{"formula": "Rb2GeF2Cl4", "sg": "I4/mmm, tetragonal", "xc": "DFT (PBEsol)", "calculated VBM–CBM gap [eV]": 2.98}
{"formula": "CaPdO3", "sg": "Cmcm, orthorhombic", "xc": "DFT (r2SCAN)", "remark": "doubtful", "orientationally averaged effective hole mass (harmonic average) [m₀]": 2.160}
{"formula": "TiTa4", "sg": "R-3m, rhombohedral", "case": "-1.2% (0001) biaxial strain", "xc": "HISS", "density of states within about 0.2 eV of the Fermi energy [states/eV per atom]": 0.913, "energy relative to the unstrained structure [meV per atom]": 5.933, "average in-plane stress (tensile positive) [GPa]": -4.895}
{"formula": "CePdAs", "sg": "P63/mmc, hexagonal", "xc": "PET-OMat-S (machine-learned potential)", "lowest zone-center optical phonon frequency (negative if imaginary) [cm-1]": 31.86}
{"formula": "CaAl2Ge2O8", "sg": "P-3, trigonal", "expt.": "CaAl2Ge2O8 (phase not stated): refractive index = 1.641 (at 589 nm, least principal value)", "xc": "DFT (r2SCAN)", "mean high-frequency relative permittivity": 2.701, "zero-frequency electronic refractive index (directional average)": 1.644, "n_e − n_o": -0.001}
{"formula": "CsNa2As", "sg": "Fm-3m, cubic", "xc": "DFT (r2SCAN)", "orientationally averaged effective hole mass (harmonic average) [m₀]": 0.307}
{"formula": "HfZrAl", "sg": "P63/mmc", "xc": "DFT-LDA", "ΔE_f [eV atom⁻¹]": -0.32}
{"formula": "AlB2AsPSb", "sg": "Cm, monoclinic", "xc": "DFT-LDA", "orientationally averaged effective hole mass (harmonic average) [m₀]": 0.281}
{"formula": "Ga4Sn2TeS", "sg": "I-4, tetragonal", "xc": "hybrid DFT (HSE06)", "ω_max(Γ) of the simulation cell [cm-1]": 248.4, "mixing energy relative to Ga2SnTe and Ga2SnS in the I-42d structure [meV per atom]": 12.71}
{"formula": "Ag2GeMoN4", "sg": "I-4, tetragonal", "xc": "DFT-LDA", "calculated VBM–CBM gap [eV]": 0.66}
{"formula": "Ta2CoAl3", "sg": "R-3m, rhombohedral", "xc": "r²SCAN+rVV10", "density of states within about 0.2 eV of the Fermi energy [states/eV per atom]": 0.740}
{"formula": "Al2BP2As", "sg": "P3m1, trigonal", "case": "+1% (0001) biaxial strain", "xc": "DFT-LDA", "volume per atom [Å3/atom]": 18.2}
{"formula": "Ti2Nb4Ni5Ru", "sg": "I4mm, tetragonal", "xc": "DFT (PBEsol)", "remark": "doubtful: the cell and its end members may not have kept one structure", "mixing energy relative to TiNb2Ru3 and TiNb2Ni3 in the P4/mmm structure [meV per atom]": -0.999}
{"formula": "Mg3PdGa2Al3", "sg": "P-62m, hexagonal", "xc": "SevenNet-0 (machine-learned potential)", "bulk modulus B_0 [GPa]": 68}
{"formula": "Cs2AuInH6", "sg": "Cm", "xc": "rev-vdW-DF2", "remark": "doubtful: it includes the strain energy of another functional's geometry", "ΔE_f [eV atom⁻¹]": -0.14}
{"formula": "Sn4S3SeTe4", "sg": "P3m1, trigonal", "xc": "rVV10", "remark": "without LO-TO splitting", "ω_max(Γ) [cm-1]": 253}
{"formula": "211 MAX phase Ta2AlC", "xc": "HISS+SOC", "volume per atom [Å3/atom]": 14.1}
{"formula": "C15 NbCr2", "sg": "Fd-3m", "xc": "N12-SX", "density of states within about 0.2 eV of the Fermi energy [states/eV per atom]": 0.533}
{"formula": "scandium orthotantalate (ScTaO4)", "sg": "I-4m2, tetragonal", "xc": "vdW-DF-cx", "remark": "doubtful: it includes the strain energy of another functional's geometry", "ΔE_f [eV atom⁻¹]": -3.40}
{"formula": "TaIrAuNi", "sg": "I-4m2", "xc": "hybrid DFT (HSE06)", "density of states within about 0.2 eV of the Fermi energy [states/eV per atom]": 0.325, "average v_F [10⁵ m/s]": 6.278}
{"formula": "BaRhGa3", "sg": "I4mm, tetragonal", "xc": "LAK", "ΔE_f [eV atom⁻¹]": -0.52}
{"formula": "Eu2Cu2In", "sg": "Immm, orthorhombic", "xc": "DFT (PBEsol)", "net magnetic moment μ [μB/atom]": 2.79}
{"formula": "Zn4AlGa3O10", "sg": "Fmm2", "xc": "TASK", "calculated direct band gap [eV]": 2.391}
{"formula": "NaLaSe2", "sg": "R-3m", "xc": "DFT (r2SCAN)", "lowest zone-center optical phonon frequency (negative if imaginary) [cm-1]": 105.7, "mean high-frequency relative permittivity": 5.302, "zero-frequency electronic refractive index (directional average)": 2.303, "n_e − n_o": -0.265}
{"formula": "K2AgAuTe2", "sg": "P-6m2, hexagonal", "xc": "optB88-vdW", "volume per atom [Å3/atom]": 32.0}
{"formula": "TiRu3B", "sg": "Pm-3m", "xc": "HSE03+SOC", "density of states within about 0.2 eV of the Fermi energy [states/eV per atom]": 0.307}
{"formula": "MgCuP", "sg": "P4/nmm", "xc": "DFT-LDA", "bulk modulus B_0 [GPa]": 107}
{"formula": "hexagonal magnesium diboride", "expt.": "volume = 9.68 Å³/atom (diffraction)", "xc": "HISS", "volume per atom [Å3/atom]": 9.5}
{"formula": "ScRuGa", "sg": "Imma", "xc": "DFT (r2SCAN)", "calculated VBM–CBM gap [eV]": 0.00}
{"formula": "W3MoS2Se6", "sg": "P3m1, trigonal", "case": "-0.75% (0001) biaxial strain", "xc": "GFN1-xTB (tight binding)", "remark": "doubtful: it relaxed to a cell whose proportions differ from the given one's by over 8%", "volume per atom [Å3/atom]": 18.2}
{"formula": "HfCuGeSi", "sg": "P4/nmm, tetragonal", "xc": "hybrid DFT (HSE06)", "remark": "without LO-TO splitting", "ω_max(Γ) [cm-1]": 345}
{"formula": "ordered Sn0.5Ge0.5", "sg": "Cm, monoclinic", "xc": "DFT (PBEsol)", "volume per atom [Å3/atom]": 28.6}